According to r²SCAN, Ga2Al4N3As3 (Cm) has a minimum distance from As to its nearest neighbors of 2.306 angstrom and a longest As–neighbour distance in the first coordination sphere of 2.488 angstrom.
According to PBEsol, Ta3Ru3GeSi2 (P-62m) has a lowest ω_opt(Γ) (< 0 if imaginary) of -31.59 cm^-1.
At the SCAN level, RuAl2 (I4/mmm) shows an average volume per atom of 13.5 Å3/atom.
According to r²SCAN, CoPtNi2Si5 (Imm2) ((001) biaxial strain, ε = +4.5%) has a longest Pt–neighbour distance in the first coordination sphere of 2.796 angstrom and a strain perpendicular to the (001) plane of -5.507 %.
At the HSE06 level, scheelite-type BaMoO4 (I41/a) (+3% uniaxial strain along [100], other dimensions held) shows a calculated minimum vertical band gap of 5.664 eV, an E_strained − E_unstrained of 3.671 meV per atom and a uniaxial stress σ (positive in tension) of 2.594 GPa. When unstrained BaMoO4 (scheelite, I41/a) is measured, the optical gap is 4.3 eV (powder, solid-state synthesis at 900 C, crystallite size 154 nm, UV-Vis absorption).
According to r²SCAN, MgHg5SeTe5 (P3m1) has a power reflection coefficient at 589 nm of 37.50 %, a real part of the complex refractive index at 589 nm of 3.522, an optical constant k at λ = 589 nm of 1.446, a real part of the complex refractive index at 193 nm of 1.707 and an optical constant k at λ = 193 nm of 2.121.
At the BEEF-vdW level, C20H20F6O4PS12 (P-1) shows an average volume per atom of 13.4 Å3/atom. As measured, it has a volume of 12.20 Å³/atom (293 K, diffraction).
According to HSE06, SnPtS4 (I41md) (remark: doubtful: it includes the strain energy of another functional's geometry) has an E_f of -0.12 eV/atom.
At the r²SCAN level, Y4AuZn (P4/mmm) ((001) biaxial strain, ε = +2.4%) shows an electronic DOS in a window of about ±0.2 eV centered on the Fermi energy of 1.337 states/eV per atom, an E_strained − E_unstrained of 9.073 meV per atom and a mean biaxial stress (tension positive) of 2.061 GPa.
According to MS0, Ti4B2SnPb (P2/m) has an electronic DOS in a window of about ±0.2 eV centered on the Fermi energy of 0.325 states/eV per atom.
At the r²SCAN level, LaCdPO (R-3m) shows an E_f of -2.02 eV/atom.
At the HLE17 level, CaMn2O8 (P-3m1) shows an electron band mass of 2.26 m0.